DFT results

With optPBE-vdW, we obtain for Mn₃Se₄ (space group Fd3̄m) (remark: not the ground state) an average DOS within approximately ±0.4 eV of the Fermi level of 0.670 states/eV per atom, a spin polarisation near the Fermi level of 24.51 % and a maximum atom-resolved spin moment of 4.140 μB.
Calculations on ScTiBr₆ (space group R3̄) (on the lattice of TiGaBr6) with DFT (r2SCAN) (remark: doubtful: the run may have ended in a false, metastable or unconverged electronic or spin state) yield an average DOS within approximately ±0.2 eV of the Fermi level of 0.591 states/eV per atom.
Calculations on Cu₈CoTi₇ (space group Pmm2) (+3% uniaxial strain along [001]) with DFT (r2SCAN) yield an average DOS within approximately ±0.4 eV of the Fermi level of 0.612 states/eV per atom, a strain energy Es of 3.230 meV per atom and an applied uniaxial stress (σ > 0 for tension) of 2.605 GPa.
With DFT (PBEsol), we obtain for NiCuCo₈Ir₂ (space group C2) an average DOS within approximately ±0.4 eV of the Fermi level of 1.296 states/eV per atom, a spin polarisation near the Fermi level of -32.22 % and a maximum atom-resolved spin moment of 1.671 μB.
Calculations on MgK₄AsP (space group R3m) with PET-OMat-S (machine-learned potential) yield a V/N of 38.5 Å3/atom.
With DFT (PBEsol), we obtain for VGaSe₄ (space group P1̄) a heat of formation of -0.44 eV/atom.
With r2SCANh, we obtain for InCsAs (space group C2/m) a calculated electronic band gap of 1.14 eV.
Calculations on Sn₂Ge₂SSe₃ (space group I4/mmm) (at 1 GPa) with SCAN yield a V/N of 23.6 Å3/atom.
Calculations on Rh₅Hf (space group Cmmm) (+3% biaxial strain in the (100) plane) with rev-vdW-DF2 yield an average DOS within approximately ±0.2 eV of the Fermi level of 1.184 states/eV per atom.
Calculations on In₂Os₂LaB (space group P4/mmm) with PET-OMat-S (machine-learned potential) (remark: without LO-TO splitting) yield a highest-frequency Γ mode without LO–TO splitting of 514 1/cm.
Calculations on RuBaAs (space group P4/nmm) with optB88-vdW yield an average DOS within approximately ±0.2 eV of the Fermi level of 0.752 states/eV per atom.
Calculations on Ti₃SbO₂ (space group P3̄m1) (at 6 GPa) with DFT (r2SCAN) yield an a of 3.048 Å, a unit-cell parameter c of 9.273 Å, a mass density of 6.619 g/cm^3, an average nearest-neighbor distance ⟨dNN⟩ of 2.241 Å, a minimum distance from O to its nearest neighbors of 2.097 Å and a d_max from O to its first coordination shell of 2.136 Å.
With DFT (PBEsol), we obtain for Ba₅Sb₂OSe (space group P4/mmm) (remark: without LO-TO splitting) a highest-frequency Γ mode without LO–TO splitting of 231 1/cm.
Calculations on Ta₅Zr₃Si₈ (space group Pm) with WC yield an average DOS within approximately ±0.4 eV of the Fermi level of 0.475 states/eV per atom.
Calculations on BiOsCa₂O₆ (space group R3̄) (-3% biaxial strain in the (0001) plane) with DFT (r2SCAN) (remark: doubtful: two programs disagree under PBEsol) yield a V/N of 13.5 Å3/atom.
With DFT (PBEsol), we obtain for MnTiO₄ (space group P2₁/c) (+2% biaxial strain in the (001) plane, other dimensions held) (remark: doubtful) a reciprocal of the direction-averaged inverse hole effective mass of 1.867 m₀.
Calculations on SiF₄ (space group C2/c) with mTASK yield an electron band mass of 0.70 m₀.
With DFT-LDA, we obtain for ordered MnTe₀.₃₇₅Se₀.₆₂₅ (space group Cm) (remark: not the ground state; doubtful: it includes the strain energy of another functional's geometry) a heat of formation of 0.13 eV/atom.
With DFT (PBEsol), we obtain for SnGaO₃ (space group P3̄1m) (on the lattice of AlSnO3) a calculated lowest direct bandgap of 2.088 eV.
With rVV10, we obtain for C4HN5 (space group P21/c) a V/N of 12.2 Å3/atom. In the lab, it shows a volume of 12.72 Å³/atom (200 K, diffraction).
Calculations on VTi₂ZrC₄ (space group C2/m) (-3.6% biaxial strain in the (001) plane) with GFN1-xTB (tight binding) yield a strain energy Es of 42.56 meV per atom and a ⟨σ∥⟩ (tension positive) of -20.73 GPa.
Calculations on LiHfIrSn (space group F-43m) with hybrid DFT (HSE06) yield a calculated lowest direct bandgap of 2.941 eV, a reciprocal of the direction-averaged inverse hole effective mass of 0.579 m₀, a polycrystalline shear modulus in the Voigt-Reuss-Hill approximation of 89.39 GPa, a modulus of elasticity (Hill average) of 226.5 GPa, an elastic stiffness constant C11 of 240.5 GPa and an elastic stiffness constant C12 of 122.5 GPa.
With HSE06+D3, we obtain for Na₂H₁₆SO₁₂ (space group P1̄) (+0.75% biaxial strain in the (001) plane) a V/N of 8.5 Å3/atom. In experiments on unstrained Na2H16SO12 (P-1), the volume is 8.45 Å³/atom (293 K, diffraction).
Calculations on SbFeO₃ (space group R3c) with GAM (remark: not the ground state; doubtful) yield a heat of formation of -1.10 eV/atom.
Calculations on ZnCaGe₂O₆ (space group R3̄) with DFT (PBEsol) yield a polycrystalline shear modulus in the Voigt-Reuss-Hill approximation of 58.77 GPa, a modulus of elasticity (Hill average) of 151.0 GPa, an elastic stiffness constant C11 of 285.2 GPa, an elastic stiffness constant C12 of 102.7 GPa and an elastic stiffness constant C13 of 38.08 GPa.
With DFT (PBEsol), we obtain for SnCuSiP₃ (space group Cm) a heat of formation of -0.10 eV/atom.
With LAK, we obtain for Al₈Cu₃Ni (space group C222) (at 12 GPa) an average DOS within approximately ±0.4 eV of the Fermi level of 0.325 states/eV per atom.
With r2SCAN-L, we obtain for Tl₃U (space group Pm3̄m) an average DOS within approximately ±0.4 eV of the Fermi level of 0.679 states/eV per atom and a maximum atom-resolved spin moment of 2.640 μB. In experiments on it, the ordered moment is 1.6 μB (AuCu3 type, for U, neutron diffraction or Mössbauer).
With PET-OMat-S (machine-learned potential), we obtain for ZnCu₂Au₆ (space group Fmmm) a lowest optical phonon frequency at Γ (imaginary shown as negative) of 54.10 1/cm.
With SevenNet-l3i5 (machine-learned potential), we obtain for Mn₃B₄ (space group Immm) (at 16 GPa) a V/N of 7.5 Å3/atom. As measured, Mn3B4 (Immm) at ambient pressure has a volume of 8.24 Å³/atom (diffraction).
Calculations on FeRh₄ (space group R3̄m) (at 12 GPa) with PBEsol+SOC yield a calculated electronic band gap of 0.00 eV.
Calculations on SnSi₈C (space group R3m) with DFT (r2SCAN) yield an elastic stiffness constant C33 of 223.2 GPa, an elastic stiffness constant C44 of 54.06 GPa, a Poisson's ratio (Hill) of 0.251, an empirical Vickers hardness estimate of 8.306 GPa, a polycrystalline P-wave velocity of 7.376 km/s and an isotropic aggregate VS of 4.255 km/s.